KCr5S8 (C2/m): theory against experiment

Volume. Calculations give 18.55 Å³/atom with r2SCAN meta-GGA and 18.2 Å³/atom with DFT (PBE). In the lab it is 18.20 Å³/atom (diffraction).